crystal & symmetry & case & theory & remark & result & measured \\
\hline
CaGa4O7 & C2/c & -3% uniaxial strain along [001] & HSE06@PBE & - & theoretical smallest direct gap 4.062 eV & - \\
RuTiSr$_{2}$O$_{6}$ & I4/m & ε$_{biax}$ = -3.6% in the (100) plane & MACE-MPA-0 (machine-learned potential) & - & energy relative to the unstrained cell 26.95 meV/atom; mean in-plane stress, positive in tension -10.03 GPa & - \\
Zn$_{3}$CdMgO$_{5}$ & R3m & (10$\bar{1}$0) plane strained biaxially by +3%, remaining dimensions unchanged & GGA-PBE & - & energy relative to the unstrained cell 18.23 meV/atom; mean in-plane stress, positive in tension 7.191 GPa & - \\
Hg$_{3}$Sn$_{2}$Se$_{4}$Te & I4mm & - & PET-MAD-S 1.6 (machine-learned potential) & - & volume 26.4 Å³ per atom & - \\
PdTiGe$_{2}$ & Pmn2$_{1}$ & - & PET-OMat-S (machine-learned potential) & - & energy of formation -0.38 eV per atom & - \\
CrY$_{2}$CaO$_{6}$ & R$\bar{3}$ & (0001) plane strained biaxially by -3%, remaining dimensions unchanged & PET-OMat-S (machine-learned potential) & - & energy relative to the unstrained cell 26.78 meV/atom; mean in-plane stress, positive in tension -11.65 GPa & - \\
Sb$_{2}$Ge$_{2}$S$_{5}$ & - & 2D form & HSEsol & - & theoretical smallest direct gap 1.012 eV & - \\
Nb$_{2}$LiNaO$_{6}$ & R3 & ε$_{biax}$ = +0.8% in the (0001) plane & GGA-PBE & - & volume 12.5 Å³ per atom & - \\
TiS2 & P-3m1 & -2.4% biaxial strain in the (0001) plane & GFN1-xTB (tight binding) & doubtful: it relaxed to a cell whose proportions differ from the given one's by over 8% & density of states within about 0.2 eV of the Fermi level 0.283 states/eV per atom; mean Fermi velocity 1.076 10⁵ m/s; energy relative to the unstrained cell 7.714 meV/atom; mean in-plane stress, positive in tension -3.287 GPa & - \\
AuCuI2 & R3m & - & GGA-PBEsol & - & elastic constant C33 72.05 GPa; elastic constant C44 9.04 GPa; Poisson's ratio (Hill average) 0.402; longitudinal speed of sound in a polycrystal 2.819 km/s; transverse speed of sound in a polycrystal 1.142 km/s; elastic Debye temperature 124.3 K & - \\
Al$_{2}$GaScN$_{4}$ & Pm & - & GGA-PBE & - & mean electron mass 0.31 electron masses & - \\
BiNaF₂Br₂ & P4mm, tetragonal & (001) in-plane biaxial strain of +2% & GGA-PBEsol & - & volume 19.6 Å³ per atom & - \\
Al$_{2}$YLaO$_{6}$ & R32 & ε$_{biax}$ = +1.5% in the (10$\bar{1}$0) plane & GGA-PBE & doubtful: the cells may differ in a second way, such as a distortion that only some of them made, so their differences needn't come from the stated change & energy relative to the unstrained cell 3.743 meV/atom; mean in-plane stress, positive in tension 4.773 GPa & - \\
SnSi4C5 & I-4 & - & MACE-MPA-0 (machine-learned potential) & - & bulk modulus 189 GPa & - \\
zinc-blende NbN & F-43m & - & revTPSS & - & volume 13.6 Å³ per atom & NbN (Fm-3m): volume 10.57 Å³/atom (diffraction) \\
SnCsClIBr & P4/mmm & ε_[100] = -2.4%, uniaxial & GGA-PBE & - & hole mass (harmonic mean over directions) 0.050 m_e; uniaxial stress, positive in tension -0.990 GPa & - \\